[DFT (r2SCAN)] VTaCaO6 [Cm]: optical dielectric constant = 4.33
[hybrid DFT (HSE06)] ilmenite-type MgSiO3: optical dielectric constant = 2.97, min ω_opt(Γ) = 286 1/cm, maximum phonon frequency ω_max at Γ (with NAC) = 960 1/cm; vs experiment: MgSiO3 (Pbca): electronic permittivity = 2.76 (along a, 60 K, polarised infrared reflectance)
[DFT (r2SCAN)] W2TaKO9 [C2]: optical dielectric constant = 4.63, min. optical phonon freq. = -33 1/cm, maximum phonon frequency ω_max at Γ (with NAC) = 989 1/cm, greatest of the three principal refractive indices = 2.20, largest principal value of Z*(Ta) = 10.25 e
[DFT (r2SCAN)] CuAu-type GaInP2: optical dielectric constant = 9.59